Computed values

Compound; Space group; System; Theory; Calculated largest Eg near the Fermi energy [eV]; Calculated occupied-unoccupied gap [eV]; experiment
HHgOF; P2_12_12_1; Zn_Hg, 1 in every 8 substituted; r2SCAN0; 3.830; 3.830; -
Ge2SSe; P3m1; neutral S-on-Se antisite (site 1 of 3), 48-atom cell; HISS; 0.499; 0.499; undoped Ge2SSe (alloy, Pnma): band gap = 1.28 eV (optical absorption)